Task: estimate the MACE-MPA-0 (machine-learned potential) result for Rb₃AlGa₂Bi₃H₃ (R3, rhombohedral).
Answer: transverse sound velocity vt of the polycrystalline aggregate 1.362 km s⁻¹ and Debye temperature from elastic wave velocities 148.4 K

Task: estimate the PBEsol result for chalcopyrite LiInSe2 (I-42d).
Answer: εs 9.0
As measured, LiInSe2 (orthorhombic, Pna21) has a static permittivity of 8.5.

Q: What does HSEsol give for Ba₄PBiO (I4mm, tetragonal) (+0.75% shear deformation between [100] and [001])?
A: The minimum optical phonon frequency ω_min at the Γ point (imaginary modes negative) is 32.77 cm^-1.

Task: estimate the PBEsol result for ordered Sr₀.₂Ca₀.₈S (C2/m, monoclinic).
Answer: hole effective mass mh* harmonically averaged over directions 0.476 m₀

Q: What does HSE06+BSE give for GaAsO₃ (R3m, rhombohedral)?
A: The BSE refractive index at 589 nm is 2.079.

Q: What does PBEsol+SOC give for Pr₂Sn₂O₅S₂ (I4/mmm, tetragonal) (lattice parameters set to Pr₂Ti₂O₅S₂ values)?
A: The net magnetic moment μ is 0.35 Bohr magnetons per atom.

Q: What does optPBE-vdW give for PdAuO₂ (P6₃/mmc, hexagonal)?
A: The cell volume per atom is 15.0 Å3/atom.

Q: What does HSE06 give for LiSr₄B₃N₆ (Im3̄m, cubic)?
A: The D_calc is 3.806 g/cc, the mean distance to the closest neighbouring atom is 1.798 Å, the a is 7.450 Å and the Sr-site bond length averaged over the 6 nearest neighbours is 2.686 Å.
When LiSr4B3N6 (Im-3m) is measured, the density is 3.797 g/cm³ (cubic, X-ray density) and a = 7.456 Å (diffraction).

Task: estimate the LDA result for Pb₃SnS₄ (P4/mmm, tetragonal).
Answer: ΔEf -0.59 eV per atom

Q: What does HSE06 give for RuWO5 (I4mm) (remark: doubtful; without LO-TO splitting)?
A: The highest Γ-point phonon frequency is 1030 cm^-1.

Task: estimate the TASK result for Ag₂ZnGeSe₂Te₂ (C2, monoclinic).
Answer: calculated lowest direct band-gap energy E_dir 0.507 eV

Q: What does WC give for A15 Zr₃Au (Pm3̄n, cubic)?
A: The density of states N(E) averaged over approximately EF ± 0.2 eV is 1.072 states/eV per atom.

Task: estimate the HSE06 result for IrSn2 (I4/mcm).
Answer: density of states N(E) averaged over approximately EF ± 0.2 eV 0.232 states/eV per atom

Q: What does PBEsol give for TiRh2 (P63/mmc)?
A: The ρ0λ along c is 7.783 10⁻¹⁶ Ω m².

Task: estimate the LDA result for TlCuAgInCl₆ (R3, rhombohedral).
Answer: cell volume per atom 24.8 Å3/atom

Q: What does PBEsol+SOC give for TaTi₄CN₄ (P3m1, trigonal)?
A: The maximum magnitude of the site-projected orbital moment is 0.013 Bohr magnetons.

Q: What does SG4 give for Sr₂ZnTeO₆ (C2/m, monoclinic)?
A: The effective mass of electrons is 0.36 m₀.

Task: estimate the RS-DDH result for NaSrAt₃ (P6₃/mmc, hexagonal) (external pressure of 3 GPa).
Answer: calculated band gap 2.91 eV

Task: estimate the rev-vdW-DF2 result for CrSi2-type tantalum digermanide.
Answer: cell volume per atom 16.6 Å3/atom
Measurements on it find a volume of 15.79 Å³/atom (diffraction).

Q: What does r2SCAN give for Fe₄Ni₅ (I4/mmm, tetragonal)?
A: The ΔEf is -0.08 eV per atom.

Q: What does HSE06 give for PtPdGe₄ (P4/mmm, tetragonal) (lattice parameters set to PtPdSn₄ values) (remark: without LO-TO splitting)?
A: The highest Γ-point phonon frequency is 123 cm^-1.

Task: estimate the PBEsol result for KVBr6 (F-43m).
Answer: ΔEf -1.05 eV per atom

Q: What does r2SCAN give for Na₂InBiIBr₅ (P1, triclinic)?
A: The effective mass of electrons is 0.81 m₀.

Q: What does HISS give for RbKLiBi (P2₁/m, monoclinic)?
A: The effective mass of electrons is 0.15 m₀.

Task: estimate the PBEsol result for Ga3BN4 (P-43m).
Answer: GH 138.2 GPa, polycrystalline Young's modulus (Hill) 343.9 GPa, maximum zone-centre vibrational frequency of the computational cell 733.9 cm^-1, energy relative to the composition-weighted average of BN and GaN in their F4̄3m forms 190.3 meV per atom, Poisson's ratio νH in the Hill approximation 0.244 and Vickers hardness (empirical model) 20.87 GPa

Q: What does PBEsol give for Ag₃Al₂GaSe₆ (C2, monoclinic)?
A: The ΔEf is -0.49 eV per atom.

Task: estimate the PBEsol result for LaHfGe (P4/nmm, tetragonal) (remark: doubtful: two programs disagree under PBEsol).
Answer: ρ0λ along c 18.65 10⁻¹⁶ Ω m²

Q: What does SevenNet-0 (machine-learned potential) give for Pt₄Cu₃ (R3, rhombohedral)?
A: The GH is 38.69 GPa, the polycrystalline Young's modulus (Hill) is 108.5 GPa, the second-order elastic constant C11 is 252.1 GPa, the second-order elastic constant C12 is 156.3 GPa, the second-order elastic constant C13 is 143.2 GPa and the second-order elastic constant C33 is 264.7 GPa.

Q: What does PBEsol give for SrCaLi₂Sn₂ (P3̄m1, trigonal)?
A: The cell volume per atom is 26.1 Å3/atom.

Task: estimate the LDA result for Ti6Ga2O (P-3m1).
Answer: ΔEf -1.05 eV per atom

Task: estimate the r2SCAN+D3(BJ) result for solid hydrogen peroxide (HO) (P4₁2₁2, tetragonal) (external pressure of 6 GPa) (remark: without LO-TO splitting).
Answer: highest Γ-point phonon frequency 3256 cm^-1

Task: estimate the LDA result for LiYPtSi (F4̄3m, cubic) (remark: without LO-TO splitting).
Answer: highest Γ-point phonon frequency 357 cm^-1